With DFT (PBE), we obtain for PtPdS₄ [P2/m] an electronic DOS in a window of about ±0.2 eV centered on the Fermi energy of 0.194 states/eV per atom.

Calculations on Fe₂PtNi₅ [Pmmm] with EAM (force field) yield a bulk modulus B0 of 175 GPa.

Calculations on a sheet of Sn₃Se₅S with HSE03 yield a calculated Eg^dir of 1.687 eV.

Calculations on HfNbO₄ [Pmmn] with DFT (PBE) (remark: without LO-TO splitting) yield a highest optical phonon frequency at Γ of 661 cm^-1.

Calculations on Pb₅S₃Te₂ [I4/mmm] with AM05 yield a calculated band-gap energy of 0.00 eV.

With DFT (PBEsol), we obtain for Al₂PAs [R3m] ((0001) in-plane biaxial strain of +3.6%, no out-of-plane cell relaxation) an ε(0) of 11.7.

With LAK, we obtain for Ruddlesden–Popper Ba₃Zr₂O₇ a calculated band-gap energy of 3.87 eV.

With GFN1-xTB (tight binding), we obtain for Mo₄Se₇Te [Cm] (uniaxial [001] strain of +2%) a calculated Eg^dir of 1.127 eV.

With PET-MAD-S 1.6 (machine-learned potential), we obtain for Y₃ScAl₂N₆ [Pmmm] a cell volume per atom of 12.4 Å3/atom.

Calculations on WTiSi₂ [Pmc2₁] (uniaxial [001] strain of -2%) with MACE-MPA-0 (machine-learned potential) (remark: doubtful: it relaxed to a cell whose proportions differ from the given one's by over 8%) yield an E(ε) − E(0) of 2.235 meV per atom and a uniaxial stress (+ tensile, − compressive) of -2.563 GPa.

Calculations on cubic BaSi₂ [P4₁32] with DFT (PBE) yield a crystallographic density Dx of 4.172 g/cm³, a mean nearest-neighbour (NN) spacing of 2.772 Å, a lattice parameter a of 6.754 Å and an average nearest-neighbor distance at the 8-coordinate Ba site of 3.406 Å. As measured, BaSi2 (P4132) has a = 6.715 Å. As measured, BaSi2 (orthorhombic BaSi2 type, Pnma) has a density of 3.54 g/cm³.

With DFT (PBE), we obtain for NbMoAl₄ [F222] (pressure: 15 GPa) a lattice parameter a of 4.893 Å, a lattice constant b of 8.086 Å, a length of lattice vector c of 8.900 Å, a crystallographic density Dx of 5.599 g/cm³, a mean nearest-neighbour (NN) spacing of 2.625 Å and a smallest first-neighbour distance of molybdenum of 2.629 Å.

Calculations on Mn₆AuZnN₂ [P4/mmm] with DFT-LDA (remark: doubtful) yield an electronic DOS in a window of about ±0.2 eV centered on the Fermi energy of 0.970 states/eV per atom.

Calculations on Ce2GaSb4As [I4mm] with revTPSS yield a calculated band-gap energy of 0.00 eV.

Calculations on Ca₂TiRuO₆ [I4/m] with HSE06 hybrid DFT yield a largest single-site spin moment (m_max) of 1.177 μ_B.

With DFT (PBE), we obtain for CdZnS₂ [P3m1] (remark: without LO-TO splitting) a highest optical phonon frequency at Γ of 309 cm^-1.

Calculations on Y2InGaSe6 [P-3m1] with PET-MAD-S 1.6 (machine-learned potential) yield a ΔHf of -1.03 eV/atom.

Calculations on WMo₃S₈ [Imm2] with r²SCAN+rVV10 (remark: doubtful) yield an effective mass of electrons of 0.56 mₑ.

Calculations on Cs₂FeAsI [Ima2] with PET-OMat-S (machine-learned potential) (remark: doubtful: it relaxed to a cell whose proportions differ from the given one's by over 8%) yield a GH of 4.39 GPa and an E_VRH of 11.18 GPa.

With DFT (PBEsol), we obtain for Li8SrCdB4O12 [P2/m] (remark: doubtful) a directionally averaged hole effective mass (harmonic mean) of 5.742 mₑ.

Calculations on KTaO3 [Pm-3m] (-2% biaxial strain in the (001) plane) with DFT (PBEsol) yield an E(ε) − E(0) of 17.13 meV per atom and an average in-plane stress (σxx + σyy)/2 (tensile > 0) of -11.36 GPa.

With DFT (PBEsol), we obtain for C₂SiN₄ [Pm] a cell volume per atom of 7.4 Å3/atom.

With DFT (PBEsol), we obtain for zinc-blende SiGe a bulk modulus B0 of 82 GPa.

Calculations on SnSi₃Ge₄ [Amm2] (+2.4% [010] uniaxial strain, lateral dimensions fixed) with GFN1-xTB (tight binding) yield an E(ε) − E(0) of 5.020 meV per atom and a uniaxial stress (+ tensile, − compressive) of 2.707 GPa.